DFT results

At the DFT-PBEsol level, ceria (CeO2) (space group Fm-3m) (-1% biaxial strain in the (001) plane) (remark: doubtful: the differences between the cells may be largely numerical noise or rounding) shows an ε_s of 27.9. As measured, unstrained CeO2 (Fm-3m) has a static permittivity of 21.2 (293 K, at 0.5 to 1.5 MHz). According to DFT-PBEsol, orthorhombic BaSiO3 (barium metasilicate) (space group Amm2, orthorhombic) has an ε_s of 11.9. Experimentally, BaSiO3 (P212121) has a static permittivity of 11.1 (polycrystal, 92.4% dense, Hakki-Coleman resonator).